Sr2Ga2S5 (Pbca): calculated and measured properties

Volume
- calculated, r2SCAN+rVV10: 23.14 Å³/atom
- calculated, DFT (r2SCAN): 23.59 Å³/atom
- expt.: 23.40 Å³/atom (diffraction)